Calculated properties

Task: estimate the HISS result for the (11-20) facet of rhombohedral HfTaCN (R-3m) (4.8 Å film) (remark: doubtful: it includes the strain energy of another functional's geometry).
Answer: surface energy 3.47 J/m2

Task: estimate the MS0 result for a chromium substitutional on tungsten (Cr_W) (site 3 of 3) in monoclinic Ta6W5Al (C2/m) (1 in 10).
Answer: density of states within about 0.4 eV of the Fermi level 0.656 states/eV per atom

Task: estimate the r2SCAN result for a phosphorus substitutional on sulfur (P_S) (next to 3 Al and 1 Zn) in cubic ZnAl5S8 (F-43m) (1 in 32) (remark: doubtful).
Answer: substitution energy 0.44 eV

Q: What does PBEsol give for a neutral vanadium-on-silver antisite defect in trigonal V2PdAgS4 (P-3m1) (32-atom cell, from the pure elements)?
A: The formation energy is 1.26 eV.

Task: estimate the r2SCAN result for a neutral aluminum-on-platinum antisite defect (Al_Pt) (5-fold site) in tetragonal LaPt2AlSi (P4/nmm) (40-atom cell, from the pure elements).
Answer: formation energy 1.84 eV

Task: estimate the r2SCAN result for rhombohedral Fe4PtNi3 (R3m).
Answer: formation energy 0.02 eV/atom

Q: What does PET-OMat-S (machine-learned potential) give for orthorhombic Ca2AuN (Cmcm)?
A: The formation energy is -0.84 eV/atom.

Q: What does HSE06 give for a neutral Te vacancy (site 4 of 6) in Cd6HgSeTe6 (R3m) (42-atom cell)?
A: The mean outward shift of the defect site's first shell of neighbours is -0.069 Å and the largest shift of a host atom is 1.891 Å.

Q: What does HISS give for the (101) facet of tetragonal CrIr (P4/mmm) (4.3 Å film)?
A: The work function is 5.08 eV.

Task: estimate the r2SCAN+D3(BJ) result for the (100) facet of tetragonal HfGe2BiO8 (I-4m2) (3.4 Å film).
Answer: surface energy 1.02 J/m2

Q: What does HSE06 give for a copper substitutional on silver (Cu_Ag) (10-fold site) in triclinic SrAg8Ga4 (P-1) (1 in 16)?
A: The substitution energy is 0.06 eV.

Q: What does PET-OMat-S (machine-learned potential) give for tetragonal TiCuGeSi (P4/nmm) (remark: without LO-TO splitting)?
A: The highest zone-center phonon frequency is 310 cm-1.

Task: estimate the HSE06 result for the (001) facet of orthorhombic MnNi5Zn6 (Immm) (11.3 Å film).
Answer: work function 4.31 eV

Task: estimate the EAM (force field) result for tetragonal PdNi4Cu4 (I4/mmm).
Answer: elastic constant C44 89.49 GPa, Poisson's ratio (Hill average) 0.299, longitudinal speed of sound in a polycrystal 4.741 km/s, transverse speed of sound in a polycrystal 2.537 km/s and elastic Debye temperature 371.0 K

Q: What does r2SCAN+rVV10 give for trigonal Rh7Co2 (P-31m) (remark: not the ground state)?
A: The density of states within about 0.4 eV of the Fermi level is 1.236 states/eV per atom, the spin polarisation near the Fermi level is -9.21 % and the largest spin moment on one atom is 2.255 μB.

Q: What does PBEsol give for a neutral missing oxygen atom (v_O) (site 3 of 8) in monoclinic ordered Mg0.375Zn0.625O (Pm) (32-atom cell, from the pure elements)?
A: The formation energy is 5.40 eV.

Task: estimate the PBEsol result for the (11-20) facet of hexagonal CoPd (P-6m2) (4.0 Å film) (remark: doubtful).
Answer: spin polarisation near the Fermi level -73.22 %

Task: estimate the r2SCAN result for a neutral missing tellurium atom (v_Te) (site 3 of 4) in orthorhombic MgHg4SeTe4 (Imm2) (30-atom cell).
Answer: mean outward shift of the defect site's first shell of neighbours -0.147 Å and largest shift of a host atom 1.796 Å

Q: What does PBEsol give for Mo substituting for Nb (site 1 of 2) in Nb4B2SnAs (P-6m2) (1 in 16)?
A: The density of states within about 0.4 eV of the Fermi level is 0.354 states/eV per atom.

Task: estimate the rVV10 result for rhombohedral LaHCl2 (R3m).
Answer: shear modulus (Hill average) 17.89 GPa, Young's modulus (Hill average) 44.71 GPa, elastic constant C11 95.42 GPa, elastic constant C12 25.55 GPa and elastic constant C13 12.37 GPa

Q: What does r2SCAN give for orthorhombic ordered Cd0.5Hg0.5S (Cmmm)?
A: The energy of mixing from HgS and CdS in the P42/mnm structure is 5.515 meV/atom.

Task: estimate the GAM result for a palladium substitutional on copper (Pd_Cu) (site 1 of 2) in hexagonal ordered Cu3In0.5Ga0.5 (P-6m2) (1 in 36) (remark: doubtful: it includes the strain energy of another functional's geometry).
Answer: substitution energy -0.77 eV

Q: What does BEEF-vdW give for a radium substitutional on rubidium (Ra_Rb) in α-RbN3 (I4/mcm) (1 in 8) (remark: doubtful)?
A: The net spin moment of the cell is 0.005 μB and the largest spin moment on one atom is 0.000 μB.

Q: What does RS-DDH give for a bismuth substitutional on vanadium (Bi_V) in palmierite-type Sr3V2O8 (1 in 4)?
A: The calculated widest gap near the Fermi level is 4.496 eV and the calculated gap between filled and empty levels is 4.496 eV.
When undoped Sr3V2O8 (R-3m) is measured, the band gap is 3.75 eV (powder, UV-vis diffuse reflectance).